Calculated properties

[DFT-PBE] Ge5N8Si [No. 6], uniaxial strain ε = -1% along [001]: longest center-to-vertex distance in the Ge coordination polyhedron = 1.883 Å, strain averaged over the two transverse directions = 0.288 %
[PET-OMat-S (machine-learned potential)] YAlO3 [R-3c] (remark: doubtful: the cell is unstable against strain in DFT): bulk modulus = 192 GPa [observed: YAlO3 (Pnma): bulk modulus 204 GPa (room-temperature measured value quoted from Poirier)]
[PBE+D3(BJ)] Ge2SiN4 [Pm], +2% biaxial strain in the (001) plane: calculated bandgap = 2.71 eV
[DFT-PBEsol] BrLi, isolated sheet, +1.6% equibiaxial in-plane strain: strain energy per atom = 1.833 meV/atom, mean in-plane 2D stress (positive = tensile) = 0.466 N/m
[DFT-PBEsol] GaLiS2 [No. 38]: volumetric mass density = 3.128 g cm⁻³, average nearest-neighbor distance = 2.330 Å, unit cell dimension a = 3.642 Å, lattice parameter b = 3.496 Å, c lattice constant = 11.74 Å, mean distance between the lithium site and the 4 closest atoms = 2.650 Å [observed: GaLiS2 (Pna21): density 2.94 g/cm³ (calculated X-ray density)]
[DFT-PBEsol] Au4Li12O11S [No. 38], uniaxial strain ε = +0.75% along [010]: longest center-to-vertex distance in the Au coordination polyhedron = 2.238 Å, strain averaged over the two transverse directions = -0.219 %
[DFT-PBEsol] MgMnO2 [No. 123], lattice fixed to that of MgFeO2: mean density of states in a window of roughly ±0.2 eV centred on E_F = 0.262 states/eV per atom, average Fermi velocity = 3.625 10⁵ m/s, degree of spin polarisation around E_F = -32.37 %, highest spin moment of any atom = 2.775 μ_B
[PET-MAD-S 1.6 (machine-learned potential)] C2GeSi3 [No. 36]: Debye temperature from elastic constants = 765.5 K
[DFT-PBE] InAlPSb [R3m], +4.5% biaxial strain in the (0001) plane, other dimensions held: mean density of states in a window of roughly ±0.2 eV centred on E_F = 0.066 states/eV per atom, strain energy per atom = 36.47 meV/atom, average of the two in-plane principal stresses (tension taken as positive) = 4.401 GPa
[PET-OMat-S (machine-learned potential)] Y2Ru2GeSi [Pmn21]: atomic volume = 18.4 Å³ per atom
[PBE+D3(BJ)] S2TaTe2W [No. 6]: mean distance between the tantalum site and the 3 closest atoms = 2.438 Å
[DFT-PBEsol] C4Cs4CuRh [No. 164], +4.5% biaxial strain parallel to (11-20): calculated minimum vertical band gap = 0.990 eV
[DFT-PBE] As2HoNi [No. 129]: E_f = -0.87 eV/atom
[SevenNet-0 (machine-learned potential)] Mn2PdPt [No. 47] (remark: not the ground state): lowest q = 0 optical phonon frequency ν_opt (minus sign if imaginary) = 96.98 cm^-1
[DFT (LDA)] AuCs2F6Pd [No. 225]: mean density of states in a window of roughly ±0.2 eV centred on E_F = 0.301 states/eV per atom
[DFT (LDA)] BiIn [No. 129]: mean density of states in a window of roughly ±0.2 eV centred on E_F = 0.261 states/eV per atom
[PET-OMAD-S (machine-learned potential)] Ge2HfSi [No. 115]: atomic volume = 24.0 Å³ per atom
[PET-OMat-S (machine-learned potential)] GeSn3 [No. 156]: E_f = 0.04 eV/atom
[DFT-PBE] C5PbSi5Sn [No. 156] (remark: doubtful: it includes the strain energy of another functional's geometry): E_f = 0.26 eV/atom
[DFT-r2SCAN] Si2CGe [Pmm2], +6.75% shear strain between [100] and [001]: mean density of states in a window of roughly ±0.2 eV centred on E_F = 0.123 states/eV per atom
[MACE-MPA-0 (machine-learned potential)] HfTiN2 [P3m1]: elastic constant C44 = 157.7 GPa, ν_H = 0.269, v_L (polycrystal) = 6.786 km s⁻¹, transverse elastic wave velocity in the polycrystal = 3.816 km s⁻¹, Debye temperature from elastic constants = 574.2 K
[PET-OMAD-S (machine-learned potential)] 2H-AsIn, uniaxial strain ε = +1% along [1-100]: atomic volume = 28.4 Å³ per atom [observed: unstrained AsIn (F-43m): volume 27.79 Å³/atom (diffraction)]
[rev-vdW-DF2] MoN2Nb [No. 187], pressure: 7.5 GPa: mean density of states in a window of roughly ±0.2 eV centred on E_F = 0.385 states/eV per atom
[DFT-r2SCAN] zinc blende BP [No. 216], -4.5% (111) biaxial strain, out-of-plane dimension fixed: strain energy per atom = 78.95 meV/atom, average of the two in-plane principal stresses (tension taken as positive) = -25.92 GPa
[DFT-PBE] CoNi3GeSi3 [Pm], +2.25% shear strain between [100] and [010]: mean density of states in a window of roughly ±0.2 eV centred on E_F = 0.281 states/eV per atom
[DFT-HSE06] CdS4Sc2 [No. 39]: calculated bandgap = 3.25 eV [observed: CdS4Sc2 (spinel, Fd-3m): band gap 2.3 eV]
[HSE06@PBE] TlAg3Se2 [C2/m], -2.4% biaxial strain in the (001) plane: calculated bandgap = 0.92 eV
[rigid-ion Morse (force field)] cuprite (Cu2O), uniaxial strain ε = +1.5% along [111]: lowest q = 0 optical phonon frequency ν_opt (minus sign if imaginary) = -29.93 cm^-1
[HSE06@PBE] STeW [No. 160]: calculated bandgap = 0.87 eV
[SevenNet-0 (machine-learned potential)] Cs3YbF6 [Fm-3m]: atomic volume = 24.4 Å³ per atom
[DFT-PBE] O2Sn [No. 180]: volumetric mass density = 3.611 g cm⁻³, average nearest-neighbor distance = 1.944 Å, unit cell dimension a = 6.020 Å, c lattice constant = 6.624 Å, mean distance between the tin site and the 4 closest atoms = 1.944 Å [observed: O2Sn (cassiterite, P42/mnm): density 6.9 g/cm³ (specific gravity)]
[DFT-r2SCAN] K4Bi3 [Cmcm]: mean density of states in a window of roughly ±0.4 eV centred on E_F = 0.360 states/eV per atom